At the DFT (PBEsol) level, ZrSc2As2Se2 [Pmmm, no. 47] (+3% biaxial strain in the (010) plane) shows a calculated electronic band gap of 0.0 eV.

At the DFT (PBE) level, K5SrCaP3 [I-4m2] shows a calculated electronic band gap of 0.5 eV.

According to DFT-LDA, Ru2AsS [Pmm2] (at 10 GPa) has a calculated electronic band gap of 0.0 eV.

At the HSE06@PBE level, Ge2BiSbTeSe4 [Cm, no. 8] (-2.4% biaxial strain in the (100) plane) shows a calculated electronic band gap of 0.3 eV.

According to RPBE+D3, Ga [Cmce] has a calculated electronic band gap of 0.0 eV. As measured, Ga (Cmce) has a band gap of 0 eV (a metal, no gap).

According to HSE06@PBE, Al2In4P3As3 [Pmm2, no. 25] (-2% biaxial strain in the (001) plane) has a calculated electronic band gap of 1.4 eV.

According to DFT (PBE), zinc-blende SnSi (-4.5% biaxial strain in the (111) plane) (remark: doubtful: so small a gap may close between the k-points) has a calculated electronic band gap of 0.1 eV.

At the rVV10 level, MoSeTe [P-6m2, no. 187] shows a calculated electronic band gap of 0.6 eV.

According to DFT (PBE), NiHgSi4 [P4/mmm] (at 6 GPa) has a calculated electronic band gap of 0.0 eV.

At the DFT (PBE) level, Ge3Si3N8 [P-6, no. 174] shows a calculated electronic band gap of 2.9 eV.

According to HSE06@PBE, AlGa2InO6 [Cm, no. 8] (+0.5% biaxial strain in the (001) plane) has a calculated electronic band gap of 4.0 eV.

At the DFT (PBEsol) level, HfGeO4 [Pmn21, no. 31] shows a calculated electronic band gap of 2.1 eV.

At the HSE06 hybrid DFT level, WSnO5 [Pm, no. 6] (-1.6% biaxial strain in the (001) plane) shows a calculated electronic band gap of 2.0 eV.

At the HSE06 hybrid DFT level, YSc2InN4 [P2/m] (+3% shear strain between [100] and [010]) shows a calculated electronic band gap of 1.8 eV.

According to PBE+D3(BJ), AgInF2Cl2 [P4mm, no. 99] (at 3 GPa) has a calculated electronic band gap of 0.0 eV.

At the LDA (VWN) level, CuRu2 [P4/mmm, no. 123] shows a calculated electronic band gap of 0.0 eV.